At the DFT (PBEsol) level, TaVN2 [P3m1] (-2% uniaxial strain along [0001]) shows a density of states N(E) averaged over approximately E$_{F}$ ± 0.4 eV of 0.536 states/eV per atom and a uniaxial stress σ (positive in tension) of -13.56 GPa. According to PET-OMat-S (machine-learned potential), CuAuSn8 [C222] has a volume per atom of 26 Å^3/atom. At the WC level, B1 argentous fluoride (remark: doubtful) shows a density of states N(E) averaged over approximately E$_{F}$ ± 0.2 eV of 0.227 states/eV per atom. According to r2SCAN meta-GGA, CoNiGeSi [Pmn21] has a density of states N(E) averaged over approximately E$_{F}$ ± 0.2 eV of 0.324 states/eV per atom. At the non-SCC DFTB (tight binding) level, SiO2 [P6222] shows a total energy with respect to the P1 structure of -23.20 meV atom⁻¹. At the PET-MAD-S 1.6 (machine-learned potential) level, BiF$_{3}$ (bismuth(III) fluoride) [Fm$\bar{3}$m] shows a volume per atom of 12 Å^3/atom. In the lab, it shows a volume of 12.09 Å³/atom (295 K, diffraction). According to DFT (PBE), W7Mo [C2/m] (+0.8% uniaxial strain along [010]) has a volume per atom of 16 Å^3/atom. At the DFT (PBEsol) level, Ti$_{2}$NO [R$\bar{3}$m] (constrained to the Zr$_{2}$NO lattice) shows an average nearest-neighbor distance of 2.223 Å and a mean distance between the titanium site and the 6 closest atoms of 2.286 Å. According to PBEsol+D3(BJ), KI$_{3}$ (potassium triiodide) [I4/mmm] (remark: doubtful) has a density of states N(E) averaged over approximately E$_{F}$ ± 0.2 eV of 0.503 states/eV per atom. According to DFT-LDA, Al$_{3}$B$_{5}$N$_{8}$ [Pmm2] (external pressure of 0.5 GPa) has a m$_{e}$* of 0.77 mₑ. According to GFN1-xTB (tight binding), rocksalt indium mononitride [Fm$\bar{3}$m] (uniaxially strained by -0.8% along [001]) has a lowest optical phonon frequency at Γ (imaginary shown as negative) of 251.5 cm-1. At the PET-OMat-S (machine-learned potential) level, Ca$_{2}$TiMnO$_{6}$ [P4/mmm] (remark: not the ground state) shows a lowest optical phonon frequency at Γ (imaginary shown as negative) of -91.81 cm-1. At the DFT (PBEsol) level, Pb2ZrGeO6 [Amm2] (-2.4% biaxial strain in the (100) plane) shows an a-axis lattice constant of 7.748 Å, a lattice parameter b of 5.719 Å, a unit-cell parameter c of 5.904 Å, a density ρ of 8.559 g/cm3, an average nearest-neighbor distance of 1.996 Å and a minimum distance from Pb to its nearest neighbors of 2.446 Å. At the DFT (PBEsol) level, TlIn$_{2}$P$_{3}$ [P3m1] (uniaxially strained by +4.5% along [1$\bar{1}$00]) shows a lowest optical phonon frequency at Γ (imaginary shown as negative) of 36.71 cm-1. According to HSE06 hybrid DFT, SnHfO$_{3}$ [R$\bar{3}$] (+3% isotropic strain within the (0001) plane) has a theoretical lowest direct band-gap energy E$_{dir}$ of 4.211 eV. At the EAM (force field) level, PdNiCuAg [Cm] shows a G$_{VRH}$ of 36.02 GPa, an E$_{Hill}$ of 99.46 GPa, a Hill-averaged Poisson ratio of 0.381, a longitudinal sound velocity v$_{l}$ (polycrystalline) of 4.333 km s⁻¹, a polycrystalline shear wave velocity of 1.902 km s⁻¹ and an elastic Debye temperature θ$_{D}$ of 265.1 K. According to DFT (PBE), SbSn2 [P2] (remark: doubtful: it includes the strain energy of another functional's geometry) has an E$_{f}$ of 0.1 eV per atom. According to PBE+D3(BJ), GaAlPSb [Cm] (remark: doubtful: it includes the strain energy of another functional's geometry) has an E$_{f}$ of -0.2 eV per atom. According to DFT (PBEsol), MgLu$_{2}$TiO$_{6}$ [P4/mmm] (remark: doubtful) has a m$_{e}$* of 0.55 mₑ. At the DFT (PBEsol) level, CoIr [R$\bar{3}$m] (remark: not the ground state) shows a volume per atom of 12 Å^3/atom. At the DFT (PBEsol) level, Hg-1223 (HgBa$_{2}$Ca$_{2}$Cu$_{3}$O$_{8}$) shows a volume per atom of 15 Å^3/atom. At the DFT (PBE) level, B2S2Te [I41md] (-2.4% uniaxial strain along [110]) shows a volume per atom of 17 Å^3/atom. According to DFT (PBE), Pb2Si [Imm2] (+1.5% uniaxial strain along [100]) has a volume per atom of 35 Å^3/atom. At the rev-vdW-DF2 level, Bi$_{2}$Se$_{3}$ (dibismuth triselenide) [Pnma] (-4.5% isotropic strain within the (010) plane) (remark: doubtful) shows a hole eff. mass (directional harmonic avg.) of 1.776 mₑ. Measurements on unstrained Bi2Se3 (R-3m) find a hole mass of 0.125 m_e.